DFT results

r2SCAN run on Na2O in Fm-3m finished: calculated smallest valence-to-conduction band separation at the same k-point = 2.62 eV
HSE06 run on Zn3HgTe4 in Pmn21, no. 31 finished: calculated smallest valence-to-conduction band separation at the same k-point = 1.65 eV, calculated band gap including spin-orbit coupling = 1.35 eV
r2SCAN run on CdLi2Cl4 in Imma, no. 74 finished: calculated smallest valence-to-conduction band separation at the same k-point = 4.39 eV
HSE06 run on GaCdSbS in Pca21, no. 29 finished: calculated smallest valence-to-conduction band separation at the same k-point = 1.40 eV
HSE06 run on Hg3In2Se6 in R3 finished: calculated smallest valence-to-conduction band separation at the same k-point = 0.95 eV, calculated band gap including spin-orbit coupling = 0.81 eV
HSE06 run on antifluorite dimagnesium germanide in Fm-3m, no. 225 finished: calculated smallest valence-to-conduction band separation at the same k-point = 1.80 eV [observed: smallest direct gap = 1.64 eV]
r2SCANh run on K4(CO3)2·3H2O in C2/c, no. 15 finished: calculated smallest valence-to-conduction band separation at the same k-point = 5.84 eV, D_calc = 2.23 g/cc, energy above the convex hull of competing phases = -16 meV/atom [observed: density = 2.13 g/cm³ (monoclinic)]
HSE06 run on AgSbBr4 in C2/c, no. 15 finished: calculated smallest valence-to-conduction band separation at the same k-point = 2.89 eV
HSE06 run on rubidium cadmium tribromide in Pnma, no. 62 finished: calculated smallest valence-to-conduction band separation at the same k-point = 4.16 eV, calculated band gap including spin-orbit coupling = 3.99 eV
HSE06 run on corundum-type Ti2O3 in R-3c finished: calculated smallest valence-to-conduction band separation at the same k-point = 0.48 eV
HSE06 run on Sr3SO6 in R-3 finished: calculated smallest valence-to-conduction band separation at the same k-point = 5.79 eV
HSE06 run on Sn3GeO8 in Immm finished: calculated smallest valence-to-conduction band separation at the same k-point = 2.88 eV, calculated band gap including spin-orbit coupling = 2.88 eV
r2SCAN run on w-aluminium nitride finished: calculated smallest valence-to-conduction band separation at the same k-point = 4.88 eV [observed: band gap = 6.2 eV (wurtzite, 298 K)]
HSE06 run on Ti3Zr2Pb4BaO15 in Pm, no. 6 finished: calculated smallest valence-to-conduction band separation at the same k-point = 3.59 eV, calculated band gap including spin-orbit coupling = 3.49 eV, D_calc = 7.41 g/cc, energy above the convex hull of competing phases = 36 meV/atom
HSE06 run on RbSrBO3 in P63/mmc finished: calculated smallest valence-to-conduction band separation at the same k-point = 4.84 eV, calculated band gap including spin-orbit coupling = 4.84 eV
HSE06 run on alpha-silver gallate in R-3m, no. 166 finished: calculated smallest valence-to-conduction band separation at the same k-point = 3.42 eV [observed: AgGaO2 (Pna21): band gap = 2.2 eV (powder)]
HSE06 run on Ag2CdSiS4 in Pc finished: calculated smallest valence-to-conduction band separation at the same k-point = 2.63 eV, calculated band gap including spin-orbit coupling = 2.55 eV [observed: Ag2CdSiS4 (Pmn21): band gap = 2.56 eV (powder, diffuse reflectance)]
HSE06 run on LiSiB in P63mc, no. 186 finished: calculated smallest valence-to-conduction band separation at the same k-point = 2.02 eV, D_calc = 2.48 g/cc, energy above the convex hull of competing phases = 112 meV/atom
HSE06 run on ZnBa2S3 in Pnma, no. 62 finished: calculated smallest valence-to-conduction band separation at the same k-point = 2.94 eV [observed: band gap = 3.18 eV (powder, optical absorption spectrum)]
HSE06 run on yttrium disulfide in P21/c, no. 14 finished: calculated smallest valence-to-conduction band separation at the same k-point = 1.99 eV, calculated band gap including spin-orbit coupling = 1.13 eV
HSE06 run on Cu2CdSnSe2S2 in C2 finished: calculated smallest valence-to-conduction band separation at the same k-point = 0.85 eV, calculated band gap including spin-orbit coupling = 0.83 eV
HSE06 run on AuK2P in Cmcm, no. 63 finished: calculated smallest valence-to-conduction band separation at the same k-point = 1.49 eV, calculated band gap including spin-orbit coupling = 1.40 eV
HSE06 run on MoSc2O6 in P42/mnm, no. 136 finished: calculated smallest valence-to-conduction band separation at the same k-point = 3.08 eV, calculated band gap including spin-orbit coupling = 3.06 eV
HSE06 run on MgNa2GeO4 in Pc, no. 7 finished: calculated smallest valence-to-conduction band separation at the same k-point = 5.24 eV, calculated band gap including spin-orbit coupling = 5.14 eV, D_calc = 3.20 g/cc, energy above the convex hull of competing phases = -14 meV/atom
HSE06 run on Ag3K3As2 in R-3m, no. 166 finished: calculated smallest valence-to-conduction band separation at the same k-point = 1.82 eV, calculated band gap including spin-orbit coupling = 1.76 eV, D_calc = 4.30 g/cc, energy above the convex hull of competing phases = -62 meV/atom
HSE06 run on chalcopyrite BeSiAs2 in I-42d, no. 122 finished: calculated smallest valence-to-conduction band separation at the same k-point = 1.65 eV, calculated band gap including spin-orbit coupling = 1.54 eV, D_calc = 4.12 g/cc, energy above the convex hull of competing phases = -111 meV/atom
HSE06 run on LiLa2RuO6 in P21/c finished: calculated smallest valence-to-conduction band separation at the same k-point = 2.55 eV, calculated band gap including spin-orbit coupling = 2.54 eV
HSE06 run on Ca4N2HI in R-3m, no. 166 finished: calculated smallest valence-to-conduction band separation at the same k-point = 3.25 eV
HSE06 run on HgZn3Se4 in P-43m finished: calculated smallest valence-to-conduction band separation at the same k-point = 1.61 eV, calculated band gap including spin-orbit coupling = 1.47 eV
HSE06+D3 run on In3CuSb2Te2 in Fmm2, no. 42 finished: calculated smallest valence-to-conduction band separation at the same k-point = 0.72 eV, calculated band gap including spin-orbit coupling = 0.47 eV, D_calc = 6.01 g/cc, energy above the convex hull of competing phases = 38 meV/atom
HSE06 run on InAsSe3 in Cmc21, no. 36 finished: calculated smallest valence-to-conduction band separation at the same k-point = 1.63 eV, calculated band gap including spin-orbit coupling = 1.05 eV
HSE06 run on MnBaTeO6 in P312, no. 149 finished: calculated smallest valence-to-conduction band separation at the same k-point = 4.27 eV